Cs2Li2GeO4 (P-1): calculated and measured properties

Volume. Experiment gives 16.72 Å³/atom (diffraction). Calculations give 16.51 Å³/atom with the RPA on the volume (on r²SCAN's orbitals), 17.54 Å³/atom with GGA-PBE and 16.74 Å³/atom with r²SCAN.